We ran PET-MAD-S 1.6 (machine-learned potential) on Zn7Se3Te4 (space group R3m) and found that its formation enthalpy is -0.7 eV atom⁻¹. We ran GGA-PBEsol on InAl2Ga2PAs4 (space group Cm) and found that its formation enthalpy is -0.3 eV atom⁻¹. When AuAsS2 (space group P-1) is calculated with GGA-PBEsol, the direction-averaged optical dielectric constant is 10.88 and the orientationally averaged refractive index in the long-wavelength limit is 3.298. When In3Al2Ga2SbAs6 (space group Cm) is calculated with N12, the theoretical band gap Eg is 0.0 eV. When Sr2In3Sn (space group Cm) is calculated with PET-OMAD-S (machine-learned potential) (remark: without LO-TO splitting), the ω_max(Γ) is 186 cm^-1. When M'-type lutetium tantalate (biaxial ε∥ = +1.2%, (100) plane) is calculated with r²SCAN, the maximum first-shell Ta–neighbour separation r_max is 2.191 Å and the out-of-plane strain ε⊥ for the (100) orientation is -0.717 %. We ran r²SCAN on Ba2CuAg3O4 (space group C2/m) and found that its average electron effective mass is 1.13 m₀. When zinc metatitanate (space group P-1) (+2% biaxial (001) strain at constant perpendicular cell length) is calculated with r²SCAN, the εs is 30. In the lab, unstrained ZnTiO3 (ilmenite, R-3) shows a static permittivity of 19 (ceramic, microwave, 10 GHz). When antiperovskite SnY3C is calculated with AM05, the average volume per atom is 23 Å³ per atom. When CsRbLi2Sn2S4 (space group Cm) is calculated with PBE0 (remark: doubtful: it relaxed to a cell whose proportions differ from the given one's by over 8%), the theoretical band gap Eg is 2.8 eV. We ran HSE on HfTiN2 (space group R-3m) and found that its average volume per atom is 10 Å³ per atom. We ran MGGAC on TaRuAs (space group F-43m) (biaxial ε∥ = +1.5%, (111) plane) and found that its theoretical lowest direct band-gap energy E_dir is 1.316 eV. We ran GFN1-xTB (tight binding) on 2H-germanium (+1% uniaxial strain parallel to [1-100]) (remark: without LO-TO splitting) and found that its ω_max(Γ) is 230 cm^-1. In the lab, unstrained Ge (4-layer polytype, P63/mmc) shows a highest zone-centre phonon of 299 cm⁻¹ (powder, Raman). We ran LDA on Ba2H3Br (space group P-3m1) (on the lattice of Ba2H3I) and found that its εs is 12. When Ba4PtP (space group P2/m) (+1% biaxial (010) strain at constant perpendicular cell length) is calculated with GGA-PBEsol (remark: without LO-TO splitting), the ω_max(Γ) is 207 cm^-1. When Mg2CoCu3 (space group R-3m) is calculated with GGA-PBEsol, the average volume per atom is 14 Å³ per atom.